DFT results

compound  symmetry  system  method  remark  top optical phonon [cm⁻¹]  lab value
rutile (TiO2)  -  -0.5% biaxial strain in the (001) plane  revPBE  without LO-TO splitting  764  unstrained TiO2 (rutile, P42/mnm): highest zone-centre phonon = 826 cm⁻¹ (single crystal, B2g mode)
trigonal CsAu3O2  #164  -0.75% biaxial strain in the (10-10) plane  PBE  without LO-TO splitting  530  -
tetragonal Ga2AlPAs2  #119  -2.4% biaxial strain in the (100) plane  PBEsol  without LO-TO splitting  398  -
rhombohedral InScAsCl  #160  -  rev-vdW-DF2  without LO-TO splitting  362  -
InCuSn2  P-6m2  -  PBE  without LO-TO splitting  153  -
In2GaPSb2  P3m1  -  PET-OMAD-S (machine-learned potential)  without LO-TO splitting  301  -
cubic BaF2  #225  -  LDA  without LO-TO splitting  257  highest zone-centre phonon = 240.9 cm⁻¹ (fluorite, single crystal, 300 K, Raman spectroscopy)
alpha-Ga  -  at 8 GPa  r2SCAN  without LO-TO splitting  286  Ga (Cmce) at ambient pressure: highest zone-centre phonon = 246 cm⁻¹ (Raman scattering)
NaHg3  Pm-3m  -  PET-OMAD-S (machine-learned potential)  without LO-TO splitting  149  -
rhombohedral ScTlSe2  #166  -2.4% uniaxial strain along [0001]  r2SCAN  without LO-TO splitting  264  -
monoclinic FeAl2B6  #12  -  MACE-MPA-0 (machine-learned potential)  without LO-TO splitting  791  -
cubic NaPt2  #227  on the lattice of NaAg2  PBE  without LO-TO splitting  142  -
orthorhombic SnSiO4  #65  +6.75% shear strain between [100] and [010]  PBEsol  without LO-TO splitting  820  -
tetragonal Sr2BiTaO6  #123  -  MACE-MPA-0 (machine-learned potential)  without LO-TO splitting  751  -
tetragonal NaAlSi  #129  +1.5% uniaxial strain along [001]  vdW-DF-cx  without LO-TO splitting  398  -
Hg2SSe  P-4m2  on the lattice of Cd2SSe  PET-OMAD-S (machine-learned potential)  without LO-TO splitting  235  -
trigonal TaSi2CGe2  #156  -  PET-OMat-S (machine-learned potential)  without LO-TO splitting  690  -
rhombohedral LuGa2AlO6  #146  -  PBE  without LO-TO splitting  659  -
trigonal Ta3Mo3C2N  #143  -  SevenNet-l3i5 (machine-learned potential)  without LO-TO splitting  522  -
Th2Si  I4/mcm  -  r2SCAN  without LO-TO splitting  273  -
monoclinic Y5InN6  #12  -  PET-MAD-S 1.6 (machine-learned potential)  without LO-TO splitting  554  -
rhombohedral LiBiSe2  #166  -  PBEsol  without LO-TO splitting  230  -
orthorhombic Pb3VN3  #63  -  PET-OMAD-S (machine-learned potential)  without LO-TO splitting  708  -
WTe2  -  2D form, -0.8% biaxial strain in its plane  Stillinger-Weber (force field)  without LO-TO splitting  264  -
hexagonal Ni7Si4  #187  -  PET-OMat-S (machine-learned potential)  without LO-TO splitting  426  -
NaKHgTe2  P-4m2  -  PET-OMAD-S (machine-learned potential)  without LO-TO splitting  160  -
KLiSb2F12  R-3m  -  PET-MAD-S 1.6+D3(BJ) (machine-learned potential)  without LO-TO splitting  703  -
wurtzite BN  -  -  GFN1-xTB (tight binding)  without LO-TO splitting  1034  BN (hexagonal, AA' stacking, P63/mmc): highest zone-centre phonon = 1366 cm⁻¹ (Raman spectroscopy)
monoclinic Pb3GeSn2  #8  -  MACE-MPA-0 (machine-learned potential)  without LO-TO splitting  178  -
tetragonal AgLi2F3  #139  -  PET-MAD-S 1.6 (machine-learned potential)  without LO-TO splitting  473  -
trigonal ScAlN2  #156  -  PBE  without LO-TO splitting  656  -
orthorhombic MgHf2O5  #63  -  MACE-MPA-0 (machine-learned potential)  without LO-TO splitting  682  -